{"formula": "Sr₂SnSe₄", "sg": "Ama2", "xc": "HSE06 hybrid DFT", "calculated VBM–CBM gap [eV]": 2.46}
{"formula": "PdAgBi4", "sg": "P4/mmm", "xc": "DFT (PBE)", "calculated VBM–CBM gap [eV]": 0.00}
{"formula": "K2Nb2WO9", "sg": "P3m1", "xc": "r2SCAN meta-GGA", "calculated VBM–CBM gap [eV]": 2.53}
{"formula": "delafossite CuScO₂", "sg": "R3̄m", "xc": "HSE06 hybrid DFT", "calculated VBM–CBM gap [eV]": 3.59, "experimental value": "optical gap 3.88 eV (3-layer polytype, powder, UV-vis absorption spectra)"}
{"formula": "Lu2(NO2)Cl5", "sg": "P1", "xc": "HSE06 hybrid DFT", "calculated VBM–CBM gap [eV]": 4.60}
{"formula": "HgGaBSe₄", "sg": "Pc", "xc": "GW (G0W0@r²SCAN)", "calculated VBM–CBM gap [eV]": 2.39}
{"formula": "Na₂O₂", "sg": "P6̄2m", "xc": "GW (G0W0@r²SCAN)", "calculated VBM–CBM gap [eV]": 5.99}
{"formula": "Ti₂TaMo₄", "sg": "R3̄m", "xc": "DFT (PBEsol)", "calculated VBM–CBM gap [eV]": 0.00}
{"formula": "Ba2Bi4GeS10", "sg": "P42/mbc", "xc": "HSE06 hybrid DFT", "calculated VBM–CBM gap [eV]": 2.14}
{"formula": "CsBiSnSe3", "sg": "P3m1", "xc": "HSE06 hybrid DFT", "calculated VBM–CBM gap [eV]": 0.95}
{"formula": "CH₃Cl", "sg": "Cmc2₁", "xc": "HSE06 hybrid DFT", "calculated VBM–CBM gap [eV]": 7.15}
{"formula": "SnBrF", "sg": "P4/nmm", "xc": "HSE06 hybrid DFT", "calculated VBM–CBM gap [eV]": 2.74}
{"formula": "BaZnTh₂N₄", "sg": "P3̄m1", "xc": "HSE06 hybrid DFT", "calculated VBM–CBM gap [eV]": 1.80}
{"formula": "YP₂O₆F", "sg": "I2₁2₁2₁", "xc": "HSE06 hybrid DFT", "calculated VBM–CBM gap [eV]": 7.29}
{"formula": "Na₇(HPO₄)₂(PO₄)", "sg": "Pmn2₁", "xc": "DD-RSH-CAM", "calculated VBM–CBM gap [eV]": 8.82}
{"formula": "Tl₂Po₂O₅", "sg": "I4̄m2", "xc": "HSE06 hybrid DFT", "calculated VBM–CBM gap [eV]": 1.00}